First-principles data

1. K₂CuAuCl₆ (No. 139), +1.5% biaxial strain in the (001) plane: DFT (PBEsol) (remark: doubtful: the gap is so narrow that the bands may be crossed or inverted) calculated band gap 0.13 eV
2. Hg4Zn2SeTe5 (Cm): Stillinger-Weber (force field) lowest Γ-point phonon frequency excluding acoustic modes (imaginary reported as negative) 38.22 1/cm
3. CCl₃F₃Ge (No. 12), +1% uniaxial strain along [100]: rVV10 atomic volume 21.2 Å³ per atom
4. Mg₂CdI₆ (No. 12), at 4 GPa: r2SCAN+D3(BJ) (remark: doubtful) hole effective mass mh* harmonically averaged over directions 0.799 m₀
5. Au₄TeSe₅ (No. 87), on the lattice of Ag4TeSe5: AM05 mean density of states in a window of roughly ±0.2 eV centred on EF 0.462 states/eV per atom
6. W₂TiMoSe₈ (No. 156): rev-vdW-DF2 atomic volume 20.9 Å³ per atom
7. ZrTiN₂ (No. 12): hybrid DFT (HSE06) calculated band gap 0.00 eV
8. chalcopyrite CuAlTe₂: hybrid DFT (HSE06) a 6.067 Å, unit cell dimension c 12.00 Å, crystal density 5.197 g/cm³, average nearest-neighbor distance 2.611 Å, shortest Cu–neighbor distance in the first coordination shell 2.604 Å, maximum first-shell Cu–neighbour separation r_max 2.604 Å [expt.: a = 5.96 Å (chalcopyrite, 300 K), density = 5.5 g/cm³ (chalcopyrite)]
9. Mn₅Pt (No. 65), +2.25% shear strain between [001] and [100]: hybrid DFT (HSE06) calculated band gap 0.00 eV
10. BaAg₂VTeS₂Se (No. 1): DFT (r2SCAN) total magnetic moment per atom 0.12 μB per atom
11. MgHgS₂ (No. 11): HLE16 electron effective mass m* 0.37 m₀
12. MnCo₅Tl₆ (No. 65), +2% biaxial strain in the (001) plane: DFT (PBEsol) atomic volume 16.4 Å³ per atom
13. Ta₂Ru₄NiIr (No. 123): DFT (r2SCAN) ΔHf -0.35 eV atom⁻¹
14. RbFeI₃ (No. 194), spins 90° spiral: DFT (PBEsol) mean density of states in a window of roughly ±0.4 eV centred on EF 0.742 states/eV per atom, maximum site-projected spin moment 3.291 μ_B, energy referenced to the calculation started from parallel spins 8.719 meV per Fe atom
15. Nb₄Co₃Ni (No. 38): PET-OMat-S (machine-learned potential) ΔHf -0.10 eV atom⁻¹
16. C₂₀H₈N₂S₄ (No. 4), at 3 GPa: rVV10 (remark: without LO-TO splitting) highest-frequency Γ mode without LO–TO splitting 3209 1/cm
17. In₅GaP₄Sb₂ (No. 25), +1.6% biaxial strain in the (010) plane: DFT (r2SCAN) atomic volume 28.2 Å³ per atom
18. Co₂B (No. 140), at 7.5 GPa: HSE12s (remark: doubtful: it relaxed to a cell whose proportions differ from the given one's by over 8%) mean density of states in a window of roughly ±0.2 eV centred on EF 0.221 states/eV per atom, spin polarisation of the electronic states near the Fermi level -23.53 %, maximum site-projected spin moment 1.998 μ_B [expt.: Co2B (tetragonal CuAl2-type, I4/mcm) at ambient pressure: ordered moment = 0.8 μB (for Co)]
19. SrCrFeP2 (I-4m2): DFT (PBEsol) shear sound speed (polycrystalline) 2.992 km s⁻¹, Debye temperature ΘD from the average sound velocity 389.1 K
20. BiSeBr (No. 11): r2SCAN+D4 atomic volume 32.3 Å³ per atom
21. Hf2CTe (P63/mmc): DFT (r2SCAN) B0 153 GPa
22. HgPb₂SnS₄ (No. 12): DFT (PBEsol) crystal density 7.502 g/cm³, average nearest-neighbor distance 2.798 Å, a 13.47 Å, unit cell dimension b 4.040 Å, unit cell dimension c 7.081 Å, conventional unit-cell parameter β 98.10 deg
23. Ru₃Ni₅ (No. 65): DFT (PBEsol) mean density of states in a window of roughly ±0.2 eV centred on EF 1.584 states/eV per atom
24. As₄SeS (No. 164): DFT-LDA mean density of states in a window of roughly ±0.4 eV centred on EF 0.401 states/eV per atom
25. Pd5Co2SiGe3 (P3m1): DFT (r2SCAN) (remark: doubtful: it includes the strain energy of another functional's geometry) ΔHf -0.18 eV atom⁻¹
26. NaSr2Pb2B3N6 (Fmmm): revTPSS calculated band gap 0.80 eV
27. Pd₃Mn₇ (No. 12): hybrid DFT (HSE06) mean density of states in a window of roughly ±0.2 eV centred on EF 0.371 states/eV per atom, spin polarisation of the electronic states near the Fermi level -41.30 %, maximum site-projected spin moment 4.090 μ_B
28. CH₇N₇O₄ (No. 7): HSE06+D3(BJ) electron effective mass m* 5.98 m₀
29. BaAg₂AlSe₄ (No. 121): rMS-RPBEl (remark: doubtful: it includes the strain energy of another functional's geometry) ΔHf -0.83 eV atom⁻¹
30. H₄PdO₂I₂ (No. 53), at 2.5 GPa: r2SCAN+rVV10 calculated band gap 0.53 eV
31. CoPtAuAgSn₄ (No. 8): DFT (r2SCAN) mean density of states in a window of roughly ±0.2 eV centred on EF 0.492 states/eV per atom
32. In₆Al₂Sb₃As₅ (No. 160), at 4 GPa: DFT (r2SCAN) atomic volume 27.7 Å³ per atom